Calculated properties

Calculations on Gd2H2RbS2 (R-3m, #166) with r²SCAN (remark: the magnetic order is undecided) yield a net magnetization of 2.11 Bohr magnetons per atom.

With r²SCAN, we obtain for Fe2GeSiZr2 (Pmn2_1, #31) a net magnetization of 0.69 Bohr magnetons per atom.

Calculations on C2SbZr3 (P6_3/mmc, #194) with r²SCAN yield a net magnetization of 0.00 Bohr magnetons per atom.

Calculations on Ca2NiO9V2 (P2_1/m, #11) with r²SCAN+U yield a net magnetization of 0.00 Bohr magnetons per atom.

Calculations on Rh2V (Immm, #71) with r²SCAN yield a net magnetization of 0.00 Bohr magnetons per atom.

Calculations on ZnPd(BO3)2 (P21/c) with r²SCAN+rVV10 yield a net magnetization of 0.00 Bohr magnetons per atom.

Calculations on Ca5N6Ti2 (C2/m, #12) with r²SCAN yield a net magnetization of 0.00 Bohr magnetons per atom.

With r²SCAN+U, we obtain for FeAlGe2O7 (P-1) a net magnetization of 0.00 Bohr magnetons per atom.

With r²SCAN, we obtain for Cd2Sn7Te10 (P-3m1, #164) a net magnetization of 0.00 Bohr magnetons per atom.

Calculations on double perovskite MnNiO6Y2 with r²SCAN+U yield a net magnetization of 0.50 Bohr magnetons per atom. In the lab, it shows a saturation moment per atom of 0.497 μB (polycrystal, 5 K, magnetization up to 5 T).

With HSE, we obtain for LaO5TiY (Pnma, #62) a net magnetization of 0.00 Bohr magnetons per atom.

Calculations on N31Ti24 (Cmmm, #65) with r²SCAN yield a net magnetization of 0.00 Bohr magnetons per atom.

Calculations on Ra2OsO6 (Fm-3m) with r²SCAN yield a net magnetization of 0.00 Bohr magnetons per atom.

With r²SCAN, we obtain for Cu2Ir2Ni3Pb (P4/nmm, #129) (remark: the magnetic order is undecided) a net magnetization of 0.00 Bohr magnetons per atom.

Calculations on GeO3Sr (P-1, #2) with HSEsol yield a net magnetization of 0.00 Bohr magnetons per atom.

With r²SCAN+U, we obtain for LaMoO4 (C2/c) a net magnetization of 0.00 Bohr magnetons per atom.

Calculations on NbS2TaTe2 (P-3m1, #164) with optB86b-vdW yield a net magnetization of 0.00 Bohr magnetons per atom.

Calculations on T′-La2CuO4 (I4/mmm) with r²SCAN+U+rVV10 yield a net magnetization of 0.00 Bohr magnetons per atom.

With HSE, we obtain for W12O35S (P4mm) a net magnetization of 0.00 Bohr magnetons per atom.

Calculations on F4GeSn (Aem2, #39) with r²SCAN+rVV10 yield a net magnetization of 0.00 Bohr magnetons per atom.

Calculations on Ti4GeC3 (R-3m) with r²SCAN yield a net magnetization of 0.00 Bohr magnetons per atom.

Calculations on Be(HCO3)2 (P4122) with r²SCAN+rVV10 yield a net magnetization of 0.00 Bohr magnetons per atom.

Calculations on CuSbSe (Imm2, #44) with r²SCAN yield a net magnetization of 0.00 Bohr magnetons per atom.

With r²SCAN, we obtain for Al8CsRh10Te2 (P4/mmm, #123) a net magnetization of 0.00 Bohr magnetons per atom.